HfZr3Pt8 in Immm was studied in r2SCAN (remark: without LO-TO splitting), where its top zone-centre optical mode equals 192 cm-1. Mg2SiTe4 in I-42m was studied in r2SCAN, where its static dielectric constant κ equals 7.9. BaRuF6 in R-3m, no. 166 was studied in optPBE-vdW, where its bulk modulus B equals 55 GPa. ordered Cd0.2Hg0.4Zn0.4S in I-4m2, no. 119 was studied in PBEsol, where its elastic constant C13 equals 59.35 GPa, its elastic constant C33 equals 87.27 GPa, its elastic constant C44 equals 29.87 GPa, its Poisson's ratio ν_H in the Hill approximation equals 0.355, its isotropic aggregate V_P equals 4.029 km s⁻¹ and its polycrystalline transverse sound velocity equals 1.910 km s⁻¹. Within r2SCAN, ordered Cd0.5Zn0.5Se0.5Te0.5 in R3m, no. 160 (biaxially strained by +1.6% in the (10-10) plane) is found to have a strain-induced change in total energy of 3.476 meV per atom and a mean in-plane normal stress in the tension-positive convention of 1.320 GPa. ordered In0.5Al0.5P0.5Sb0.5 in P222_1, no. 17 was studied in DD-r2SCANH, where its computed band gap equals 1.10 eV. WSi in P4/nmm was studied in PBEsol, where its volume per atom equals 13.9 A^3/atom. MgSi4 in I4/m, no. 87 was studied in LDA, where its formation energy per atom equals 0.31 eV per atom. Within r2SCAN+D3(BJ), KNaYScTe4 in P2/m, no. 10 is found to have a computed band gap of 1.22 eV. InAl2P2Sb in Cm, no. 8 (uniaxial strain ∥ [100]: -1.2%) was studied in SOGGA11-X, where its computed minimum direct energy gap equals 3.463 eV. Within r2SCAN, SrRu2S4O2 in C2, no. 5 (biaxially strained by +1% in the (001) plane) is found to have a length of lattice vector a of 5.899 angstrom, a lattice parameter b of 10.29 angstrom, a length of lattice vector c of 5.672 angstrom, a mass density of 4.354 g/cm³, a ⟨d_NN⟩ of 2.165 angstrom and a minimum first-shell distance around Sr of 2.483 angstrom. Within PET-MAD-S 1.6 (machine-learned potential), Al2HfZn3 in P4/mmm, no. 123 is found to have a Hill shear modulus of 32.06 GPa, a Young's modulus (Voigt–Reuss–Hill average) of 86.97 GPa, an elastic constant C11 of 111.0 GPa, an elastic constant C12 of 98.39 GPa, an elastic constant C13 of 78.84 GPa and an elastic constant C33 of 184.1 GPa. ordered Ba0.5Sr0.5AgGa in P-3m1, no. 164 was studied in HSE06, where its density of states N(E) averaged over approximately E_F ± 0.2 eV equals 0.739 states/eV per atom. Ba2ZrTaO6 in Fm-3m, no. 225 was studied in PBEsol, where its Poisson's ratio ν_H in the Hill approximation equals 0.279, its isotropic aggregate V_P equals 6.279 km s⁻¹, its polycrystalline transverse sound velocity equals 3.474 km s⁻¹ and its θ_D from the mean sound velocity equals 477.6 K. Within r2SCAN, rock-salt TaC in Fm-3m, no. 225 (uniaxial strain ∥ [110]: +4.5%) (remark: doubtful) is found to have an electron-phonon interaction constant lambda of 1.219 and an electron mean free path λ (300 K) of 2.956 nm. When unstrained TaC (rock salt, Fm-3m) is measured, the electron–phonon coupling constant is 0.65 (powder, by McMillan's formula, specific heat and Tc with McMillan formula). Within r2SCAN, β′-MoO3 is found to have a wavenumber of the lowest-lying optical phonon at the Brillouin zone centre (negative if imaginary) of 40.61 cm-1, a direction-averaged optical dielectric constant of 5.481 and a n_∞ (orientational average) of 2.341. Experimentally, MoO3 (Pnma) has an electronic permittivity of 5.31 and a refractive index of 2.3. Within PET-OMat-S (machine-learned potential), Sn3Pb3S2Se4 in C2, no. 5 (biaxially strained by +0.5% in the (010) plane) is found to have a wavenumber of the lowest-lying optical phonon at the Brillouin zone centre (negative if imaginary) of -33.82 cm-1. cubic BaF2 (biaxially strained by -1% in the (001) plane) was studied in GLLB-SC, where its computed minimum direct energy gap equals 12.84 eV. In experiments on unstrained BaF2 (Fm-3m), the smallest direct gap is 11.0 eV (far-UV reflectance). SrSi2 in P-3m1 was studied in PET-OMat-S (machine-learned potential), where its volume per atom equals 23.6 A^3/atom. Experiment gives SrSi2 (P4132) a volume of 23.26 Å³/atom (diffraction). Within r2SCAN, RbAgBr2 in P4/nmm (on the lattice of CsAgBr2) (remark: without LO-TO splitting) is found to have a top zone-centre optical mode of 152 cm-1. Within r2SCAN+D3(BJ), Ba2Bi2O2Te3 in C2/m (remark: doubtful) is found to have a conduction-band effective mass of 0.28 m₀. LiGdPtGe2 in I-4m2, no. 119 was studied in HSE06, where its density of states N(E) averaged over approximately E_F ± 0.2 eV equals 0.280 states/eV per atom, its electron spin polarization in an energy window around E_F equals -11.76 % and its largest on-site spin moment equals 7.129 μB. Within BLYP, Ti2Se3 in R-3c, no. 167 is found to have a density of states N(E) averaged over approximately E_F ± 0.2 eV of 0.767 states/eV per atom. WVMo2S8 in P-6m2, no. 187 was studied in rVV10, where its formation energy per atom equals -0.96 eV per atom. Within HSE06, SrTiO3 in P21/m (-3% uniaxial strain along [001]) is found to have a computed minimum direct energy gap of 5.876 eV. Experimentally, unstrained SrTiO3 (cubic perovskite, Pm-3m) has a smallest direct gap of 3.75 eV. CdPd5As in P4/mmm, no. 123 was studied in HSEsol, where its computed band gap equals 0.00 eV. Within PBEsol, ordered Fr3OI0.5Br0.5 in P-6m2, no. 187 is found to have a volume per atom of 39.9 A^3/atom. Within HSE06, RbMgSbI6 in P312, no. 149 (external pressure of 8 GPa) (remark: without LO-TO splitting) is found to have a top zone-centre optical mode of 280 cm-1. Co4Al5Si3 in P-43m, no. 215 was studied in HSE06, where its formation energy per atom equals -0.20 eV per atom. Within PBEsol, TiMo2Pt2Al3 in P4mm, no. 99 is found to have a bulk modulus B of 185 GPa. Ca6AgAuGa4 in I4/mmm was studied in HSEsol, where its volume per atom equals 24.0 A^3/atom. Zr3RhNi2 in P4/mmm was studied in HSE06 (remark: doubtful: this method may have relaxed the cell to another structure than the given one), where its density of states N(E) averaged over approximately E_F ± 0.2 eV equals 0.687 states/eV per atom.